Calculated properties

DFT-PBEsol run on NiCu [C2/m] finished: density of electronic states g(E) within roughly 0.2 eV on either side of the Fermi level = 1.104 states/eV per atom, mean carrier speed at the Fermi energy = 2.367 10⁵ m/s, near-E_F spin polarization = -51.31 %, largest single-site spin moment (m_max) = 0.283 μ_B
DFT-PBE run on delta2-molybdenum mononitride, +3% uniaxial strain along [1-100], other dimensions held finished: density of electronic states g(E) within roughly 0.2 eV on either side of the Fermi level = 0.498 states/eV per atom, mean carrier speed at the Fermi energy = 6.523 10⁵ m/s, E_strain = 14.57 meV/atom, tension-positive uniaxial stress = 15.63 GPa
DFT-PBE run on Gd2CuO4 [I4/mmm], -1% uniaxial strain along [001] (remark: doubtful) finished: density of electronic states g(E) within roughly 0.2 eV on either side of the Fermi level = 0.111 states/eV per atom, near-E_F spin polarization = 6.83 %
rSCAN run on orthorhombic Fe₃Ni₂ [Fmmm] finished: density of electronic states g(E) within roughly 0.2 eV on either side of the Fermi level = 0.736 states/eV per atom, near-E_F spin polarization = -63.70 %, largest single-site spin moment (m_max) = 2.756 μ_B [experimental value: Fe0.6Ni0.4 (alloy, Fm-3m): ordered moment = 2.44 μB (polycrystal, for Fe, 298 K, disordered, neutron scattering)]
DFT (LDA) run on orthorhombic Pd₂FeCo [Pmm2], on the lattice of Mn2FeCo finished: density of electronic states g(E) within roughly 0.2 eV on either side of the Fermi level = 0.893 states/eV per atom, mean carrier speed at the Fermi energy = 2.974 10⁵ m/s, near-E_F spin polarization = -19.14 %, largest single-site spin moment (m_max) = 2.412 μ_B
DFT (LDA) run on TaNbGe [P3m1] finished: density of electronic states g(E) within roughly 0.2 eV on either side of the Fermi level = 0.516 states/eV per atom, mean carrier speed at the Fermi energy = 4.711 10⁵ m/s
DFT (r2SCAN) run on cubic Co (cobalt metal) [Fd-3m] finished: density of electronic states g(E) within roughly 0.2 eV on either side of the Fermi level = 0.797 states/eV per atom, near-E_F spin polarization = -70.71 %, largest single-site spin moment (m_max) = 1.959 μ_B [experimental value: Co (P63/mmc): ordered moment = 1.71 μB (powder, for Co)]
DFT (LDA) run on orthorhombic BaCo₂CN [Fmmm], +3% biaxial strain in the (001) plane finished: density of electronic states g(E) within roughly 0.2 eV on either side of the Fermi level = 0.573 states/eV per atom
DFT (r2SCAN) run on simple cubic elemental antimony, at 0.5 GPa finished: density of electronic states g(E) within roughly 0.2 eV on either side of the Fermi level = 0.453 states/eV per atom, mean carrier speed at the Fermi energy = 16.65 10⁵ m/s
SCAN run on tetragonal MnFe₄ [I4/mmm], +1% biaxial strain in the (001) plane finished: density of electronic states g(E) within roughly 0.2 eV on either side of the Fermi level = 0.772 states/eV per atom, near-E_F spin polarization = -53.47 %, largest single-site spin moment (m_max) = 3.095 μ_B
DFT-PBE run on trigonal Ti₅TaC₄ [P3m1] finished: density of electronic states g(E) within roughly 0.2 eV on either side of the Fermi level = 0.525 states/eV per atom, near-E_F spin polarization = 17.38 %, largest single-site spin moment (m_max) = 0.199 μ_B
DFT-PBE run on orthorhombic Zr₂TiNbC₂Si₂ [Pmm2], +0.8% biaxial strain in the (010) plane finished: density of electronic states g(E) within roughly 0.2 eV on either side of the Fermi level = 0.530 states/eV per atom
DFT-PBEsol run on Hf4VCN4 [R3m] finished: density of electronic states g(E) within roughly 0.2 eV on either side of the Fermi level = 0.419 states/eV per atom, largest single-site spin moment (m_max) = 0.001 μ_B
r2SCAN+rVV10 run on hexagonal Ru₂IrNi [P-6m2] finished: density of electronic states g(E) within roughly 0.2 eV on either side of the Fermi level = 0.983 states/eV per atom
DFT-PBE run on hexagonal Zr₆BiSb [P-6m2], on the lattice of Ti6BiSb finished: density of electronic states g(E) within roughly 0.2 eV on either side of the Fermi level = 0.851 states/eV per atom
DFT-PBE run on rhombohedral Pb₄Ge₅C [R3m] finished: density of electronic states g(E) within roughly 0.2 eV on either side of the Fermi level = 0.244 states/eV per atom
DFT-PBEsol run on SiGe [P63/mmc] finished: density of electronic states g(E) within roughly 0.2 eV on either side of the Fermi level = 0.363 states/eV per atom
DFT-PBEsol run on cubic PtCuGa [F-43m] finished: density of electronic states g(E) within roughly 0.2 eV on either side of the Fermi level = 0.418 states/eV per atom, mean carrier speed at the Fermi energy = 9.099 10⁵ m/s
DFT-PBEsol run on cubic MnFeCoSn [F-43m] finished: density of electronic states g(E) within roughly 0.2 eV on either side of the Fermi level = 0.803 states/eV per atom, mean carrier speed at the Fermi energy = 1.590 10⁵ m/s, near-E_F spin polarization = 70.41 %, largest single-site spin moment (m_max) = 2.827 μ_B
rVV10 run on cubic RuSi₂ [Fm-3m] finished: density of electronic states g(E) within roughly 0.2 eV on either side of the Fermi level = 0.801 states/eV per atom, mean carrier speed at the Fermi energy = 5.088 10⁵ m/s
DFT-PBE run on rhombohedral CuIn [R-3m], on the lattice of AuIn (remark: doubtful: it relaxed to a cell whose proportions differ from the given one's by over 8%) finished: density of electronic states g(E) within roughly 0.2 eV on either side of the Fermi level = 0.431 states/eV per atom, mean carrier speed at the Fermi energy = 11.15 10⁵ m/s
DFT (r2SCAN) run on monoclinic Zr₄AgCu [C2/m], +0.75% biaxial strain in the (010) plane finished: density of electronic states g(E) within roughly 0.2 eV on either side of the Fermi level = 0.607 states/eV per atom, E_strain = 1.181 meV/atom, half-trace of the in-plane stress tensor (compression negative) = 1.314 GPa
LAK run on rhombohedral In₂TeN [R-3m] finished: density of electronic states g(E) within roughly 0.2 eV on either side of the Fermi level = 0.300 states/eV per atom, mean carrier speed at the Fermi energy = 8.449 10⁵ m/s
DFT-PBEsol run on ZrTaPdZn [P4mm] finished: density of electronic states g(E) within roughly 0.2 eV on either side of the Fermi level = 0.986 states/eV per atom, mean carrier speed at the Fermi energy = 3.427 10⁵ m/s